Benchmark for CsNdTe2 (R-3m)

### Lattice constant c
| source | value | notes |
|---|---|---|
| GGA-PBEsol | 26.3 Å | calculated |
| expt. | 26.539 Å | single crystal, single-crystal X-ray diffraction |

### Volume
| source | value | notes |
|---|---|---|
| r²SCAN | 42.14 Å³/atom | calculated |
| GGA-PBEsol | 40.05 Å³/atom | calculated |
| HSE | 42.04 Å³/atom | calculated |
| vdW-DF-cx | 40.25 Å³/atom | calculated |
| r2SCAN+rVV10 | 41.11 Å³/atom | calculated |
| GGA-PBE | 42.4 Å³/atom | calculated |
| MACE-MPA-0 (machine-learned potential) | 42.85 Å³/atom | calculated |
| expt. | 40.78 Å³/atom | diffraction |

### Lattice constant a
| source | value | notes |
|---|---|---|
| GGA-PBEsol | 4.594 Å | calculated |
| expt. | 4.614 Å | single crystal, single-crystal X-ray diffraction |